Computed values

HISS+SOC predicts that Mg2LaZn2 in I4/mmm ((110)-plane biaxial strain: -2%) has a mean atomic volume of 23 Å³ per atom.
DFT (PBEsol) gives InGaAsP in Cc a mean atomic volume of 24 Å³ per atom.
DFT (PBEsol) predicts that BaMgOS in P6_3mc has a mean atomic volume of 22 Å³ per atom.
GFN1-xTB (tight binding) gives Al5P2As3 in I-4m2 ((110)-plane biaxial strain: -2%) a mean atomic volume of 21 Å³ per atom.
As measured, AgCuS (Pmc21) has a volume of 17.63 Å³/atom (120 K, diffraction). PET-OMat-S (machine-learned potential) gives copper silver sulfide (AgCuS) in P6_3/mmc a mean atomic volume of 17 Å³ per atom.
hybrid DFT (HSE06) gives Sc4Al3 in P6/mmm a mean atomic volume of 20 Å³ per atom.
optB86b-vdW predicts that CaLuGaSi in Amm2 has a mean atomic volume of 22 Å³ per atom.
MS-B86bl gives Ti4MgCd in Cmmm a mean atomic volume of 18 Å³ per atom.
DFT (r2SCAN) gives Co4Zn in I4/m (at 8 GPa) a mean atomic volume of 11 Å³ per atom.
DFT (r2SCAN) gives Mg6PtAg in I4/mmm a mean atomic volume of 19 Å³ per atom.
SG4 predicts that Zr8AgAuGa2 in P422 has a mean atomic volume of 20 Å³ per atom.
DFT (r2SCAN) predicts that TaIrAl in I4mm has a mean atomic volume of 15 Å³ per atom.
DFT (PBEsol) gives RhIn2 in I4/mcm a mean atomic volume of 20 Å³ per atom.
hybrid DFT (HSE06) gives Hf2NbSn in P4/mmm a mean atomic volume of 21 Å³ per atom.
HISS gives Eu4SSe2Te in Cmmm a mean atomic volume of 31 Å³ per atom.
DFT (PBEsol) predicts that InGaAs2 in Pmc2_1 has a mean atomic volume of 25 Å³ per atom.
DFT (LDA) predicts that Cd4STe3 in P3m1 has a mean atomic volume of 31 Å³ per atom.
DFT (PBEsol) gives Sr2ZnO3 in Immm a mean atomic volume of 15 Å³ per atom.
r²SCAN+rVV10 gives Sc3O in P6322 a mean atomic volume of 18 Å³ per atom.
HSE12s predicts that Mn2Fe3 in Fmmm (at p = 12 GPa) (remark: doubtful: it relaxed to a cell whose proportions differ from the given one's by over 8%) has a mean atomic volume of 14 Å³ per atom.
DFT (r2SCAN) gives AuSbS in Pmn2_1 (remark: doubtful: it relaxed to a cell whose proportions differ from the given one's by over 8%) a mean atomic volume of 25 Å³ per atom.
PET-OMat-S (machine-learned potential) predicts that NbNi2Cu in P4/mmm has a mean atomic volume of 13 Å³ per atom.
DFT (PBEsol) gives ZnGa2SiAs4 in I-42m ((100)-plane biaxial strain: +1%) a mean atomic volume of 22 Å³ per atom.
MACE-MPA-0 (machine-learned potential) gives K2PbSe2O8 in R-3m a mean atomic volume of 16 Å³ per atom.
rVV10 predicts that InGaS2 in R3m (+0.5% uniaxial deformation along [0001]) has a mean atomic volume of 25 Å³ per atom.
Measurements on unstrained Cs2MgH4 (Pnma) find a volume of 23.59 Å³/atom (diffraction). DFT (r2SCAN) gives Cs2MgH4 in I4/mmm (-1.2% biaxial strain in the (100) plane) a mean atomic volume of 19 Å³ per atom.
HISS gives Be3ZnSe3Te in Pm a mean atomic volume of 20 Å³ per atom.
PET-OMAD-S (machine-learned potential) predicts that Sc2Al2AsS3 in Imm2 has a mean atomic volume of 18 Å³ per atom.
MACE-MPA-0 (machine-learned potential) predicts that Ca3Pd2Au in P4/mmm has a mean atomic volume of 23 Å³ per atom.
hybrid DFT (HSE06) predicts that La2CuAl7 in P4mm has a mean atomic volume of 20 Å³ per atom.
hybrid DFT (HSE06) predicts that TaAu3 in P4/mmm has a mean atomic volume of 17 Å³ per atom.
BEEF-vdW gives RhPt4Au4 in I4/mmm a mean atomic volume of 17 Å³ per atom.